compound, space group, system, theory, remark, result, experiment
Ca2In2S5, No. 164, temperature: 300, HSE06+D3, -, "lattice thermal conductivity (LTC) along the highest-LTC direction, HSE06-BTE, 300 K 11.16 W/(m K); orientation-averaged phonon thermal conductivity at 300 K excluding phonon-isotope scattering (BTE with the HSE06 hybrid functional) 8.23 W/(m K); 4ph share of the total scattering rate of heat-carrying phonons at 300 K (HSE06 phonon BTE) 11.8 %; mean free path above which phonons carry half of the heat at 300 K (Boltzmann transport, HSE06) 40.6 nm; HSE06 lattice thermal conductivity in the a direction at 300 K from the phonon BTE 11.16 W/(m K); BTE-calculated LTC along the b axis at 300 K using HSE06 11.16 W/(m K)", -
Ti5O2, No. 15, -, r2SCAN+rVV10, -, volume per atom 12.8 Å^3/atom, -
CuZn2AlSe4, No. 121, -, DFT-r2SCAN, -, "lattice thermal conductivity along the a axis at 300 K from the Boltzmann transport equation with r2SCAN 8.21 W/(m K); κL along b at 300 K (r2SCAN, phonon BTE) 8.21 W/(m K); c-axis κ_lat at 300 K from first-principles Boltzmann transport (r²SCAN) 8.60 W/(m K); MFP below which phonons contribute 50% of κ_lat at 300 K (r²SCAN, BTE) 155.5 nm; Tr(κL)/3 of the isotopically pure material at 300 K (BTE, r2SCAN functional) 8.49 W/(m K); 4-phonon to total scattering rate ratio for heat-carrying modes (phonon BTE, r2SCAN, 300 K) 14.4 %", -
Y4NiAg, No. 216, "(111) surface, no spin", DFT-r2SCAN, -, E_surf 1.04 J m-2, -
rock salt ScAs, -, "temperature: 300, grain: 20", DFT-HSE06, -, "4ph share of the total scattering rate of heat-carrying phonons at 300 K (HSE06 phonon BTE) 13.5 %; mean free path above which phonons carry half of the heat at 300 K (Boltzmann transport, HSE06) 44.3 nm", -
Zr10C9, C2/c, -, "r2SCAN, for the best-conducting or the mean polarisation", above a zero of ε1 at 0.93 eV that is too damped to count, lowest plasmon excitation energy (polarization-averaged or polarized along the best-conducting direction) 16.52 eV, -
Ti2GeC MAX phase, No. 194, (10-10) surface, DFT-r2SCAN, -, work function Φ 4.05 eV, -
MgZrO3, No. 161, -, DFT-HSE06, -, computed band gap 6.46 eV, -
columbite TiO2, -, -, DFT-HSE06, -, computed band gap 4.24 eV, "TiO2 (Pbcn): band gap 3.18 eV (powder, nanostructure, valence-loss EELS and UV-VIS diffuse reflectance)"
La4Bi2O, I4/mmm, -, "r2SCAN, intrinsic part, bands filled at 300 K", -, r²SCAN intrinsic SHC for a spin current polarized along its flow direction 17 ħ/e S/cm; r2SCAN SHC -161 ħ/e S/cm, -
Au2SiO3, No. 19, -, DFT-HSE06, -, magnetization M 0.00 μB/atom, -
olivine-type Mg2SnSe4, -, -, r2SCAN+rVV10, -, "lattice thermal conductivity along the most conductive direction at 300 K (BTE, r2SCAN) 2.78 W/(m K)", -
CuCd2AlTe4, No. 82, -, DFT-HSE06, -, computed band gap 1.79 eV, -
Hf2MoIr, No. 225, -, G0W0@r2SCAN, -, hot-electron lifetime at 2 eV (G0W0) 11.1 fs; inelastic mean free path (IMFP) of 2 eV electrons from G₀W₀ 5.1 nm; inelastic mean free path (IMFP) of 5 eV electrons from G₀W₀ 1.4 nm; τh at 2 eV (G₀W₀) 4.0 fs; G0W0 hole inelastic mean free path at 2 eV 1.8 nm, -
rock salt SrO, -, start: HSE06, G0W0@HSE06 (with r2SCAN's spin-orbit coupling added), -, "minimum direct G0W0 band gap with spin-orbit coupling (HSE06 starting point) 6.17 eV; Eg^dir − Eg (HSE06+G0W0, with SOC) 0.11 eV", -
RhCu8, No. 139, (100) surface, DFT-r2SCAN, -, E_surf 1.83 J m-2, -